Computed values

Task: estimate the r²SCAN result for UMgRh2 (Fm-3m, no. 225).
Answer: volume per atom 17.7 Å3/atom

Q: What does r²SCAN give for OsBr2Cl2 (P-31m, no. 162)?
A: The volume per atom is 29.1 Å3/atom.

Q: What does PBE give for antiperovskite Ce3InN?
A: The volume per atom is 24.0 Å3/atom.

Task: estimate the r²SCAN result for TlReO4 (I41/amd).
Answer: volume per atom 20.9 Å3/atom
As measured, TlReO4 (P21/c) has a volume of 18.22 Å³/atom (diffraction).

Task: estimate the r2SCAN+rVV10 result for Ni2SbTe3 (P21, no. 4).
Answer: volume per atom 21.2 Å3/atom

Task: estimate the r2SCAN+rVV10 result for Na2CaTa2O7 (I4/mmm, no. 139).
Answer: volume per atom 13.0 Å3/atom

Q: What does r2SCAN+U+rVV10 give for NiTiF6 (R-3, no. 148)?
A: The volume per atom is 11.9 Å3/atom.

Q: What does r²SCAN give for LiZn2BO4 (Pc, no. 7)?
A: The volume per atom is 9.3 Å3/atom.

Task: estimate the r²SCAN result for ThFe2Ge2 (I4/mmm, no. 139).
Answer: volume per atom 17.6 Å3/atom

Q: What does r2SCANh give for Rb2Sr2U2O9 (P-3m1, no. 164)?
A: The volume per atom is 16.9 Å3/atom.

Q: What does PBE give for LaIr3B (Pm-3m, no. 221)?
A: The volume per atom is 16.0 Å3/atom.

Task: estimate the r²SCAN result for Na2PbTiO4 (P4/nmm, no. 129).
Answer: volume per atom 15.8 Å3/atom

Q: What does HSE06 give for Y2Mg7S10 (P-1, no. 2)?
A: The volume per atom is 19.6 Å3/atom.

Task: estimate the r²SCAN result for Cs2CdGeCl6 (Fm-3m, no. 225).
Answer: volume per atom 29.4 Å3/atom

Q: What does PBE give for Ir2Sn (Pnma)?
A: The volume per atom is 16.4 Å3/atom.

Task: estimate the r2SCAN+rVV10 result for BiGaO3 (P4mm).
Answer: volume per atom 12.6 Å3/atom

Q: What does r²SCAN give for LiRhTiO4 (Pm, no. 6)?
A: The volume per atom is 10.3 Å3/atom.

Q: What does PBE0 give for cubic perovskite LiBaF3?
A: The volume per atom is 12.7 Å3/atom.

Q: What does r2SCAN+D4 give for demicheleite-(Cl) (BiSCl) (Pnma)?
A: The volume per atom is 26.1 Å3/atom.
Measurements on BiSCl (Pnma) find a volume of 25.79 Å³/atom (diffraction).

Task: estimate the r²SCAN result for AcCuSn (I41md).
Answer: volume per atom 27.4 Å3/atom

Q: What does r²SCAN give for TbAuIn (P63/mmc, no. 194) (no spin)?
A: The volume per atom is 23.0 Å3/atom.
As measured, TbAuIn (P-62m) has a volume of 22.49 Å³/atom (diffraction).

Q: What does PBE give for Li4U3Bi4 (P-3m1)?
A: The volume per atom is 26.2 Å3/atom.

Q: What does PBE give for CsLuSe2 (P63/mmc, no. 194)?
A: The volume per atom is 31.7 Å3/atom.

Q: What does r²SCAN give for defect chalcopyrite HgIn2Se4?
A: The volume per atom is 29.4 Å3/atom.
In the lab, HgIn2Se4 (I-4) shows a volume of 28.00 Å³/atom (diffraction).